formula	space group	case	functional	remark	calculated smallest direct band-gap energy E_g,dir [eV]	experimental value
B1 lithium chloride	-	-	r2SCAN0	-	9.12	band gap = 9.5 eV (approximate, exciton absorption not clearly separated, optical absorption)
corundum-type Mg4Ta2O9	P-3c1	-	r2SCAN0	-	7.18	-
Tl2Te3 (dithallium tritelluride)	Cc	at the r2SCAN+rVV10 geometry	G₀W₀@r2SCAN, plus r2SCAN's shift by spin-orbit coupling	-	1.01	Tl2Te3 (C2/c): band gap = 0.68 eV
uraninite (uranium dioxide)	-	after r2SCAN+U structural relaxation	B3LYP	-	2.62	band gap = 2.0 eV (fluorite)
Dy2S3 (dysprosium(III) sulfide)	Pnma	-	B3LYP	4f levels left out	2.05	band gap = 1.77 eV (orthorhombic)
In4Te3 (tetraindium tritelluride)	Pnnm	-	DFT (PBE)	-	0.12	band gap = 0.46 eV
CdCl2-type cobalt chloride	-	-	r2SCAN0	-	5.82	optical gap = 3.35 eV (single crystal, charge-transfer absorption edge)
Zn2MoO4(SeO3)	P21	r²SCAN-relaxed geometry	HSE06 hybrid DFT	-	5.30	-